trigonal ZrMoN2 (#164)
functional: SevenNet-l3i5 (machine-learned potential)
mean atomic volume: 11 Å3/atom

TiN (P63/mmc), +1% uniaxial strain along [11-20]
functional: CHGNet 0.3.0 (machine-learned potential)
mean atomic volume: 10 Å3/atom
measured: unstrained TiN (Fm-3m): volume = 9.51 Å³/atom (diffraction)

rhombohedral BiAlO3 (#160)
functional: SevenNet-l3i5 (machine-learned potential)
mean atomic volume: 11 Å3/atom

Ti2AgN2 (P4mm), at 10 GPa
functional: PBEsol
mean atomic volume: 14 Å3/atom

trigonal Sc4GeTe7 (#164)
functional: LDA
mean atomic volume: 28 Å3/atom

rhombohedral Ge3Si (#160), ε_biax = -2% in the (10-10) plane
functional: GFN1-xTB (tight binding)
mean atomic volume: 23 Å3/atom

monoclinic CoNiSi4 (#12), uniaxial [001] strain of +3%
functional: PET-MAD-S 1.6 (machine-learned potential)
mean atomic volume: 13 Å3/atom

trigonal In4As3Sb (#156)
functional: optB88-vdW
mean atomic volume: 32 Å3/atom

domeykite (Cu3As), uniaxial [001] strain of -0.75%
functional: LDA
mean atomic volume: 13 Å3/atom
measured: unstrained Cu3As (I-43d): volume = 13.91 Å³/atom (diffraction)

Ni2NCl (P-4m2)
functional: MACE-MPA-0 (machine-learned potential)
mean atomic volume: 14 Å3/atom

trigonal Ag8Cu7Al (#156), uniaxial [11-20] strain of -1.5%
functional: PBE
mean atomic volume: 15 Å3/atom

rhombohedral Sr5Al9 (#166), ε_biax = -2% in the (0001) plane
functional: PET-OMAD-S (machine-learned potential)
mean atomic volume: 24 Å3/atom
measured: unstrained Sr5Al9 (R-3m): volume = 25.47 Å³/atom (diffraction)